Calculated properties

Formula  Symmetry  System  Theory  Remark  Result  measured
Y2CoPt3Si4  #115  -  r2SCAN+rVV10  -  density of states within about 0.2 eV of the Fermi level 0.384 states/eV per atom; spin polarisation near the Fermi level 11.33 %; largest spin moment on one atom 1.161 μB  -
MnZr3O4F6  #225  -  PBE+U  -  formation energy -3.71 eV per atom  -
Ta2Te9  #15  -  r2SCAN+D3(BJ)  -  volume 32.5 Å³ per atom  -
ZnV2Se4  #12  +0.5% equibiaxial strain in (001)  DFT (r2SCAN)  -  volume 18.7 Å³ per atom  -
α-Ga4GeO8  #12  uniaxially strained by +1.5% along [010]  DFT (r2SCAN)  -  longest distance from O to its first shell of neighbours 2.061 Å; mean transverse strain -0.495 %  -
CoAu7  #225  -  DFT (PBEsol)  not the ground state  density 18.19 g/cm³; mean distance to the nearest neighbour 2.852 Å; lattice constant a 8.067 Å; mean distance from the Au site to its 12 nearest neighbours 2.852 Å  -
ordered La4ScSbSe0.5S1.5  #12  -  PET-OMat-S (machine-learned potential)  -  formation energy -1.13 eV per atom  -
ordered BeSe0.5S0.5  #115  -  DFT (PBEsol)  -  formation energy -0.94 eV per atom  -
Hg3Zn3Se4Te2  #8  -  PET-MAD-S 1.6+D3(BJ) (machine-learned potential)  -  shear modulus (Hill average) 18.25 GPa; Young's modulus (Hill average) 48.92 GPa; Poisson's ratio (Hill average) 0.340; longitudinal speed of sound in a polycrystal 3.308 km/s; transverse speed of sound in a polycrystal 1.629 km/s; elastic Debye temperature 180.3 K  -
Sc4Sb2SiP  #164  -  DFT (r2SCAN)  -  elastic constant C33 132.8 GPa; elastic constant C44 66.93 GPa; Poisson's ratio (Hill average) 0.301; longitudinal speed of sound in a polycrystal 5.329 km/s; transverse speed of sound in a polycrystal 2.843 km/s; elastic Debye temperature 335.2 K  -
Na3GaI4  I4/mmm  -3% uniaxial strain along [110]  DFT (r2SCAN)  -  volume 33.8 Å³ per atom  -
Ga2GeO5  #58  P = 5 GPa  DFT (r2SCAN)  -  lattice constant a 7.998 Å; lattice constant b 8.207 Å; lattice constant c 5.823 Å; density 5.076 g/cm³; mean distance to the nearest neighbour 1.799 Å; shortest distance from Ga to its first shell of neighbours 1.875 Å  Ga2GeO5 (Pnnm) at ambient pressure: density = 4.98 g/cm³
D1a WNi4  -  -  DFT (PBEsol)  -  elastic constant C33 353.2 GPa; elastic constant C44 159.8 GPa; Poisson's ratio (Hill average) 0.319; longitudinal speed of sound in a polycrystal 5.775 km/s; transverse speed of sound in a polycrystal 2.977 km/s; elastic Debye temperature 442.7 K  -
Cu2SnSe2Te  Imm2  on the lattice of Cu2SnS2Te  hybrid DFT (HSE06)  -  calculated smallest direct gap 0.761 eV  -
Cs4CdIn2Cl12  #166  -  DFT (r2SCAN)  -  density 3.765 g/cm³; mean distance to the nearest neighbour 2.766 Å; lattice constant a 7.376 Å; lattice constant c 36.48 Å; mean distance from the In site to its 6 nearest neighbours 2.552 Å  -
Sr2Fe2BiPN  #8  -  PET-OMat-S (machine-learned potential)  -  formation energy -0.55 eV per atom  -
Mn2SbN  P-6m2  -  BLYP  not the ground state  density of states within about 0.2 eV of the Fermi level 1.065 states/eV per atom; mean Fermi velocity 2.490 10⁵ m/s; spin polarisation near the Fermi level -16.54 %; largest spin moment on one atom 3.005 μB  -
PdSn4  #68  uniaxially strained by +1% along [100]  DFT (r2SCAN)  -  lattice constant a 6.548 Å; lattice constant b 11.64 Å; lattice constant c 6.372 Å; density 7.946 g/cm³; mean distance to the nearest neighbour 2.808 Å; shortest distance from Pd to its first shell of neighbours 2.808 Å  PdSn4 (Ccce): a = 6.442, b = 11.445, c = 6.389 Å (diffraction, on the paper's own axes)
HfTi4N5  I4/mmm  -  DFT (PBEsol)  without LO-TO splitting  highest zone-center phonon 635 cm⁻¹  -
ordered VS0.5Se1.5  #25  -  EV93  -  magnetic moment 0.33 μB per atom  -
Cd3Pb2Se5  Imm2  -  mBEEF  -  electron effective mass 0.64 electron masses  -
ordered Rb0.5Na2.5As  #156  -  DFT (PBEsol)  -  density 2.581 g/cm³; mean distance to the nearest neighbour 3.012 Å; lattice constant a 5.079 Å; mean distance from the Na site to its first shell of neighbours 3.276 Å  -
calcite-type iron borate  -  uniaxially strained by -2% along [0001]  DFT (PBEsol)  doubtful  electron effective mass 1.72 electron masses  -
Fe2PtNiN  #123  -  rVV10  -  density of states within about 0.2 eV of the Fermi level 0.821 states/eV per atom; spin polarisation near the Fermi level -65.67 %; shear modulus (Hill average) 81.11 GPa; Young's modulus (Hill average) 215.3 GPa; elastic constant C11 334.0 GPa; elastic constant C12 139.2 GPa  -
SrAg2Se2  C2/c  on the lattice of SrAg2Te2  hybrid DFT (HSE06)  -  calculated smallest direct gap 1.233 eV; hole mass (harmonic mean over directions) 0.501 m_e  -
zirconium germanate  #141  -  rigid-ion Morse (force field)  -  volume 11.8 Å³ per atom  ZrGeO4 (I41/a): volume = 10.41 Å³/atom (diffraction)
GeSc2S4  #12  -  PET-MAD-S 1.6 (machine-learned potential)  -  shear modulus (Hill average) 34.75 GPa; Young's modulus (Hill average) 86.53 GPa; Poisson's ratio (Hill average) 0.245; longitudinal speed of sound in a polycrystal 5.669 km/s; transverse speed of sound in a polycrystal 3.295 km/s; elastic Debye temperature 391.1 K  -
CdSiO3  P21/c  +2% uniaxial strain along [010]  DFT (PBEsol)  -  lattice constant a 6.924 Å; lattice constant b 7.427 Å; lattice constant c 14.96 Å; density 4.897 g/cm³; mean distance to the nearest neighbour 1.745 Å; shortest distance from O to its first shell of neighbours 1.605 Å  CdSiO3 (P21/c): a = 6.946, b = 7.256, c = 15.07 Å (on the paper's own axes); unstrained CdSiO3 (P21/c): density = 5.1 g/cm³
CaAuZn2Ga  #107  -  DFT (PBEsol)  -  volume 19.0 Å³ per atom  -
Hg2BeTe3  P-3m1  -  DFT (r2SCAN)  -  volume 25.3 Å³ per atom  -
Nb4C5  I4/m  on the lattice of Nb4N5  DFT (PBEsol)  -  density of states within about 0.2 eV of the Fermi level 0.406 states/eV per atom  -
V3Mo3Sb2  #155  -  DFT (r2SCAN)  -  volume 15.6 Å³ per atom  -